DFT (PBE) predicts that Au₂Sb (P4/nmm, No. 129) (lattice fixed to that of Zn₂Sb) has a density of states within about 0.2 eV of the Fermi energy of 0.392 states/eV per atom.
LAK predicts that Pd3Ni (C2/c) has a density of states within about 0.2 eV of the Fermi energy of 0.687 states/eV per atom, a spin polarization near the Fermi level of -62.46 % and a largest on-site spin moment of 1.237 μ_B.
DFT (PBE) gives Ru₂Nb₃C₂N₃ (Amm2, No. 38) (lattice fixed to that of Ta₂Nb₃C₂N₃) a density of states within about 0.2 eV of the Fermi energy of 0.466 states/eV per atom.
r2SCAN meta-GGA predicts that L10 FeNi (P4/mmm) (+2% biaxial strain in the (001) plane, other dimensions held) has a density of states within about 0.2 eV of the Fermi energy of 0.626 states/eV per atom, an average electron speed at the Fermi level of 4.925 10⁵ m/s, a spin polarization near the Fermi level of -54.46 % and a largest on-site spin moment of 2.917 μ_B. When unstrained FeNi (alloy, Fm-3m) is measured, the ordered moment is 2.6 μB (for Fe, neutron diffuse scattering).